DFT results

Pb2RuSnO6 [P4/mmm] was studied in GGA-PBEsol (remark: doubtful: it includes the strain energy of another functional's geometry), where its energy of formation equals -1.2 eV per atom.
orthorhombic SbNi3 was studied in MACE-MPA-0 (machine-learned potential), where its energy of formation equals -0.2 eV per atom. As measured, it has a formation enthalpy of -75.3 kJ/mol (δ).
Within PET-OMat-S (machine-learned potential), TaWSe4 [P-3m1] (remark: doubtful: it includes the strain energy of another functional's geometry) is found to have an energy of formation of -0.6 eV per atom.
BC2N [Pmm2, orthorhombic] was studied in r²SCAN (remark: doubtful: it includes the strain energy of another functional's geometry), where its energy of formation equals -0.2 eV per atom.
Within PET-OMat-S (machine-learned potential), ZrMoSeSTe2 [P3m1, trigonal] (remark: doubtful: it includes the strain energy of another functional's geometry) is found to have an energy of formation of -0.7 eV per atom.
PtSi [Fm-3m, cubic] was studied in GGA-PBE, where its energy of formation equals -0.3 eV per atom. When PtSi (Pnma) is measured, the formation enthalpy is -120 kJ/mol (298.15 K).
Within GGA-PBEsol, InNbO4 [Pban] (remark: doubtful: it includes the strain energy of another functional's geometry) is found to have an energy of formation of -2.2 eV per atom.
WC [Cmcm] was studied in optB86b-vdW (remark: doubtful: it includes the strain energy of another functional's geometry), where its energy of formation equals 0.3 eV per atom. Experimentally, WC (α, P-6m2) has a formation enthalpy of -9.67 kcal/mol (298.15 K).
Within PET-OMAD-S (machine-learned potential), ordered Sn0.5Ge0.5S [P4/mmm, tetragonal] is found to have an energy of formation of -0.3 eV per atom.
2H-SiC (initialized in the wurtzite phase) was studied in BLYP (remark: doubtful: it includes the strain energy of another functional's geometry), where its energy of formation equals -0.3 eV per atom. In the lab, SiC (phase not stated) shows a formation enthalpy of -15 kcal/mol (298 K).
Hg3SSe2 [Imm2, orthorhombic] was studied in LDA, where its energy of formation equals -0.2 eV per atom.
As2AlB3N6 [P3m1, trigonal] was studied in LDA, where its energy of formation equals -0.4 eV per atom.
In8O8STe3 [P4/mmm, tetragonal] was studied in r²SCAN (remark: doubtful: it includes the strain energy of another functional's geometry), where its energy of formation equals -1.1 eV per atom.
Within GGA-PBEsol, PbSn3S8 [Cmmm, orthorhombic] is found to have an energy of formation of -0.2 eV per atom.
HfZr4C2N3 [Cm, monoclinic] was studied in r²SCAN (remark: doubtful: it includes the strain energy of another functional's geometry), where its energy of formation equals -1.6 eV per atom.
Within GGA-PBEsol, CuAgAl [Pmmm] is found to have an energy of formation of 0.3 eV per atom.